| compound | symmetry | case | theory | remark | result | expt. |
|---|---|---|---|---|---|---|
| RuPdAl2 | P4/mmm | - | r2SCAN | - | atomic volume 13.5 Å³/atom | - |
| NaCl-type SiTe | - | - | rSCAN | - | electronic density of states near the Fermi level (within about 0.2 eV) 0.235 states/eV per atom; avg. Fermi velocity vF 7.261 10⁵ m/s | - |
| gold aluminum selenide (AuAlSe₂) | I4̄2d, No. 122 | - | SevenNet-l3i5 (machine-learned potential) | - | lowest zone-center optical phonon frequency (negative if imaginary) -35.48 1/cm | - |
| lanthanum yttrium oxide (LaYO₃) | P2₁/m, No. 11 | - | PBEsol | without LO-TO splitting | highest phonon wavenumber at q = 0 (without LO–TO splitting) 543 1/cm | - |
| CdIn₂SiN₄ | I4̄2m, No. 121 | pressurized to 15 GPa | HSE06 | - | atomic volume 12.5 Å³/atom | - |
| rubidium zinc phosphide (RbZn₄P₃) | R3̄m, No. 166 | - | r2SCAN | - | electron band mass 0.30 m₀ | - |
| Ga₄N₃As | P3m1, No. 156 | biaxially strained by -1.5% in the (101̄0) plane | r²SCAN+D3(BJ)-ATM | - | electronic density of states near the Fermi level (within about 0.2 eV) 0.078 states/eV per atom; average in-plane stress (σxx + σyy)/2 (tensile > 0) -4.126 GPa | - |
| Ni-Ag-Au-In compound Ni₃AgAu₂In₆ | R3̄, No. 148 | - | HSE06 | - | formation enthalpy -0.15 eV/atom | - |
| MgCu₂SiTe₄ | I4̄2m, No. 121 | - | PBEsol | - | atomic volume 27.2 Å³/atom | - |
| strontium cobalt silicide (SrCoSi) | P4/nmm, No. 129 | - | r2SCAN | - | phonon-limited in-plane resistivity ρab at room temperature 19.61 μΩ-cm; phonon-limited resistivity along the c axis at room temperature 14.88 μΩ-cm; e-ph coupling constant 0.173; 300 K electron mean free path 13.03 nm | - |
| V-Cr compound V₄Cr | I4/m, No. 87 | - | r2SCAN | - | atomic volume 12.8 Å³/atom | - |
| Ti-Mo-Ir compound Ti₄MoIr₃ | P4/mmm, No. 123 | - | vdW-DF-C09 | - | electronic density of states near the Fermi level (within about 0.2 eV) 0.859 states/eV per atom | - |
| InAl3P3As | Pm | - | DD-RSH-CAM | - | calculated smallest direct gap 2.453 eV | - |
| LaY2LuO6 | P3m1 | -1.5% biaxial strain in the (0001) plane, other dimensions held | DSH+SOC | - | calculated energy gap 6.69 eV | - |
| Sc-Ag-Ga compound Sc₂AgGa | Fm3̄m, No. 225 | - | PBEsol | doubtful: the average over energy may be far from the value at the Fermi level itself, and can even change the other way | electronic density of states near the Fermi level (within about 0.2 eV) 0.834 states/eV per atom | - |
| GaVO4 | Cmcm | - | PBEsol | - | atomic volume 11.5 Å³/atom | - |
| S | P3₂21, No. 154 | - | rVV10 | doubtful: it relaxed to a cell whose proportions differ from the given one's by over 8% | atomic volume 24.1 Å³/atom | S (Fddd): volume 26.15 Å³/atom (293 K, diffraction) |
| Nb₈AsP₇ | Cmm2, No. 35 | biaxially strained by +1.6% in the (010) plane | MS0 | - | electronic density of states near the Fermi level (within about 0.4 eV) 0.226 states/eV per atom; E(ε) − E(0) 7.448 meV/atom; average in-plane stress (σxx + σyy)/2 (tensile > 0) 4.738 GPa | - |
| Ag-Pt compound Ag₃Pt₅ | Amm2, No. 38 | constrained to the Ag₃Au₅ lattice | r2SCAN | - | average nearest-neighbour interatomic distance 2.785 Å; average Pt-site bond length (12 nearest neighbors) 2.912 Å | - |
| BaLa2YRu | P4/mmm | - | PBEsol | - | calculated energy gap 0.00 eV | - |
| rhodium platinum silicide (RhPtSi) | F4̄3m, No. 216 | - | LDA | - | formation enthalpy -0.83 eV/atom | - |
| CsRbTeF6 | P3 | -1% biaxial strain in the (0001) plane | HSE06 | - | calculated smallest direct gap 6.173 eV | - |
| lithium zinc gallium sulfide (LiZn₂GaS₄) | I4̄2m, No. 121 | - | r²SCAN+D4 | - | hole conductivity effective mass (directional harmonic mean) 0.595 m₀ | - |
| SrMgSe2 | R-3m | +1.5% biaxial strain in the (0001) plane, other dimensions held | PBEsol0 | - | calculated smallest direct gap 3.525 eV | - |
| inverse Heusler Mn₂NiGa | F4̄3m, No. 216 | - | PET-OMat-S (machine-learned potential) | - | formation enthalpy -0.15 eV/atom | - |
| indium aluminum antimonide (InAl₄Sb₅) | Imm2, No. 44 | (001) in-plane biaxial strain of +3%, no out-of-plane cell relaxation | r²SCANh | - | calculated smallest direct gap 1.404 eV | - |
| indium telluride (In₄Te₃) | R3̄m, No. 166 | constrained to the Bi₄Te₃ lattice | PBEsol | - | lowest zone-center optical phonon frequency (negative if imaginary) 24.00 1/cm | - |
| Sr₆Si₂N | Fm3̄m, No. 225 | - | r2SCAN | - | formation enthalpy -0.45 eV/atom | - |
| CaZnAsI | R3̄m, No. 166 | - | PBEsol+D3(BJ) | - | formation enthalpy -1.26 eV/atom | - |
| titanium hafnium molybdenum carbide (TiHf₃Mo₂C₃) | P3m1, No. 156 | - | revTPSS | doubtful: it includes the strain energy of another functional's geometry | formation enthalpy -0.56 eV/atom | - |
| Mg-Rh compound MgRh₅ | R32, No. 155 | biaxially strained by +1.2% in the (0001) plane | PBEsol | - | calculated energy gap 0.00 eV | - |
| VNi | P21/m | +1.6% uniaxial strain along [010] | OFR2 | - | electronic density of states near the Fermi level (within about 0.2 eV) 1.222 states/eV per atom; avg. Fermi velocity vF 2.486 10⁵ m/s; E(ε) − E(0) 2.701 meV/atom; tension-positive uniaxial stress 4.986 GPa | - |